Simulation summary

According to DFT-HSE06, Pb substituting for In (site 3 of 4) in In4Ga3As7 (Cm) (1 in 12) has a computed widest gap near the Fermi level of 0.277 eV and a computed gap between filled and empty levels of 0.000 eV.
At the DFT-HSE06 level, a cadmium-on-aluminum substitution (CdAl) in tetragonal AgAlTe2 (I-42d) (1-in-8 replacement) shows a computed widest gap near the Fermi level of 1.975 eV and a computed gap between filled and empty levels of 0.000 eV. In the lab, undoped AgAlTe2 (chalcopyrite, I-42d) shows a band gap of 2.27 eV (300 K).
At the DFT-HSE06 level, an oxygen-on-sulfur substitution (OS) in tetragonal AgGaS2 (1-in-16 replacement) shows a computed widest gap near the Fermi level of 2.123 eV and a computed gap between filled and empty levels of 2.123 eV. As measured, undoped AgGaS2 (I-42d) has a band gap of 2.7 eV (300 K, thermal gap).
According to HSE03, a neutral tin-site vacancy (VSn) in rhombohedral CdZn3Sn2O8 (R-3m) (28-atom supercell) (remark: doubtful) has a computed widest gap near the Fermi level of 0.637 eV.
According to MN15, Na substituting for Rb (8-fold site) in Rb4CdCl6 (R-3c) (1 in 16) has a computed widest gap near the Fermi level of 6.410 eV and a computed gap between filled and empty levels of 6.410 eV.
According to DFT-HSE06, orthorhombic Zr3WN6 (Cmc2_1) has a computed widest gap near the Fermi level of 2.500 eV and a computed gap between filled and empty levels of 2.500 eV.
According to DFT-HSE06, tetragonal Sr2TiPtO6 (I4/m) has a computed widest gap near the Fermi level of 2.588 eV and a computed gap between filled and empty levels of 2.588 eV.
At the DFT-HSE06 level, a cadmium-on-boron substitution (CdB) in cubic BAs (F-43m) (1-in-27 replacement) shows a computed widest gap near the Fermi level of 1.319 eV and a computed gap between filled and empty levels of 0.000 eV. When undoped BAs (cubic (zinc blende), F-43m) is measured, the band gap is 1.82 eV (single crystal, 300 K, UV-visible absorption).
According to DSH, a neutral oxygen-site vacancy (VO) in tetragonal CsO4Br (I4_1/amd) (24-atom supercell) has a computed widest gap near the Fermi level of 8.213 eV and a computed gap between filled and empty levels of 8.213 eV.
At the DSH level, monoclinic Sc3In3Ga2N8 (Cm) shows a computed widest gap near the Fermi level of 2.376 eV and a computed gap between filled and empty levels of 2.376 eV.
According to M06-SX, a neutral oxygen-site vacancy (VO) (site 3 of 4) in monoclinic GeNO2 (Pm) (32-atom supercell) has a computed widest gap near the Fermi level of 4.316 eV and a computed gap between filled and empty levels of 4.316 eV.
According to revM06, a scandium-on-aluminum substitution (ScAl) (site 2 of 2) in monoclinic SrAl4O7 (C2/c) (1-in-8 replacement) has a computed widest gap near the Fermi level of 7.198 eV and a computed gap between filled and empty levels of 7.198 eV. Experimentally, SrAl4O7 (C2/c) has an optical gap of 5.11 eV (powder, doped with 15% Dy3+, combustion synthesis, UV absorption).
At the DFT-HSE06 level, a neutral Fe interstitial in FeSb4 (C2221) (30-atom cell) shows a computed widest gap near the Fermi level of 0.590 eV and a computed gap between filled and empty levels of 0.590 eV.
At the DFT (LDA) level, an arsenic-on-tellurium substitution (AsTe) in tetragonal Ra2TeF2 (I4/mmm) (1-in-5 replacement) shows a computed widest gap near the Fermi level of 1.907 eV.
At the HISS level, a nitrogen-on-oxygen substitution (NO) in monoclinic MoOCl3 (C2) (1-in-6 replacement) (remark: doubtful) shows a computed widest gap near the Fermi level of 2.276 eV.
According to DFT-HSE06, a neutral Al-on-Sc antisite (site 1 of 3) in Sc4In3AlN8 (Pmm2) (32-atom cell) has a computed widest gap near the Fermi level of 1.631 eV and a computed gap between filled and empty levels of 1.631 eV.
At the GW (G0W0 from r²SCAN) level, a phosphorus-on-oxygen substitution (PO) (site 1 of 3) in brownmillerite Sr2In2O5 (Ima2) (1-in-20 replacement) (remark: doubtful) shows a computed widest gap near the Fermi level of 1.003 eV.
According to DFT-HSE06, a neutral O interstitial in Sr2OTe (P4/nmm) (32-atom cell) has a computed widest gap near the Fermi level of 2.571 eV and a computed gap between filled and empty levels of 2.571 eV.
At the DD-r²SCANH level, a neutral indium-site vacancy (VIn) (site 1 of 3) in rhombohedral Sc2In3N5 (R3m) (30-atom supercell) shows a computed widest gap near the Fermi level of 1.281 eV, a computed gap between filled and empty levels of 1.281 eV, a net spin moment of the cell of 3 μB and a largest spin moment on one atom of 0.822 μB.
At the DFT-HSE06 level, Rh substituting for Ni in wolframite-type NiMoO4 (P2/c) (1 in 4) (remark: not the ground state) shows a computed widest gap near the Fermi level of 1.526 eV, a computed gap between filled and empty levels of 0.000 eV, a net spin moment of the cell of 5 μB and a largest spin moment on one atom of 1.722 μB. Experimentally, undoped NiMoO4 (P2/c) has a band gap of 1.7 eV (polycrystal, 295 K, optical reflectance edge).
According to HSE06+D3(BJ), a sulfur-on-chlorine substitution (SCl) (site 2 of 2) in triclinic Ti2HgCl4 (P-1) (1-in-16 replacement) (remark: doubtful: the cells may be in different spin or electronic states, so their differences needn't come from the stated change) has a computed widest gap near the Fermi level of 1.184 eV and a computed gap between filled and empty levels of 1.184 eV.
According to rVV10, a neutral indium-site vacancy (VIn) (next to 1 Ga and 3 S) in rhombohedral InGaSSe (R3m) (32-atom supercell) has a computed widest gap near the Fermi level of 0.383 eV and a computed gap between filled and empty levels of 0.000 eV.
According to DD-RSH-CAM, chalcopyrite CdGeP2 has a computed widest gap near the Fermi level of 1.535 eV and a computed gap between filled and empty levels of 1.535 eV. Experimentally, CdGeP2 (I-42d) has a band gap of 1.8 eV (0 K).
At the DFT-HSE06 level, thortveitite-type In2Ge2O7 (C2/m) shows a computed widest gap near the Fermi level of 3.887 eV and a computed gap between filled and empty levels of 3.887 eV. Experiment gives it a band gap of 4.43 eV.
According to DFT-HSE06, a neutral rubidium-site vacancy (VRb) (12-fold site) in tetragonal Rb5NaO2Te (P4/mmm) (36-atom supercell) has a computed widest gap near the Fermi level of 0.855 eV and a largest spin moment on one atom of 0.503 μB.
According to GW (G0W0 from HSE06), an indium-on-scandium substitution (InSc) (site 1 of 2) in orthorhombic YSc4AlN6 (Pmmm) (1-in-8 replacement) has a computed widest gap near the Fermi level of 1.770 eV and a computed gap between filled and empty levels of 1.770 eV.
At the DFT-HSE06 level, InGa5Sb6 (P1) shows a computed widest gap near the Fermi level of 0.566 eV and a computed gap between filled and empty levels of 0.566 eV.
According to r²SCANh, orthorhombic Cs5Nb2S4Cl9 (Immm) has a computed widest gap near the Fermi level of 2.748 eV and a computed gap between filled and empty levels of 2.748 eV.
At the LC-ωPBE level, an yttrium-on-niobium substitution (YNb) in monoclinic Nb2O5 (C2/m) (1-in-8 replacement) shows a computed widest gap near the Fermi level of 10.27 eV and a computed gap between filled and empty levels of 10.27 eV. In experiments on undoped Nb2O5 (U3O8 type), the band gap is 3.3 eV.
According to DFT-HSE06, a potassium-on-barium substitution (KBa) in tetragonal BaLa2S4 (I-42d) (1-in-4 replacement) has a computed widest gap near the Fermi level of 2.806 eV, a computed gap between filled and empty levels of 0.000 eV and a largest spin moment on one atom of 0.118 μB.
According to HSE06@PBE, rocksalt NaCl (Fm-3m) has a computed widest gap near the Fermi level of 6.512 eV and a computed gap between filled and empty levels of 6.512 eV. When NaCl (Fm-3m) is measured, the band gap is 8.75 eV (at an uncertain temperature).
According to r²SCAN+rVV10, monoclinic Ba2SiSe4 (P2_1/m) has a computed widest gap near the Fermi level of 2.766 eV and a computed gap between filled and empty levels of 2.766 eV.